First-principles data

| compound | space group | case | functional | average volume per atom [Å³/atom] | lab value |
|---|---|---|---|---|---|
| KLaO₆Zr₂ | Pmm2, No. 25 | under 4 GPa pressure | MACE-MPA-0 (machine-learned potential) | 14.3 | - |
| CuAsPCl | P3m1 | - | MACE-MPA-0+D3(BJ) (machine-learned potential) | 18.2 | - |
| C14 Os₂Zr | - | - | GGA-PBE | 16.9 | volume 16.57 Å³/atom (diffraction) |
| CsSnClI2 | Pmmm | - | PET-MAD-S 1.6 (machine-learned potential) | 42.3 | - |
| AgPbSi | P6₃/mmc, No. 194 | - | PET-MAD-S 1.6 (machine-learned potential) | 21.9 | - |
| Co₂Cu | P4/mmm, No. 123 | - | SevenNet-l3i5 (machine-learned potential) | 14.0 | - |
| NiPtSi₂ | Pmc2₁, No. 26 | under 15 GPa pressure | PET-OMAD-S (machine-learned potential) | 12.4 | - |
| As₂F₁₂KRb | P1̄, No. 2 | - | MACE-MPA-0 (machine-learned potential) | 16.6 | - |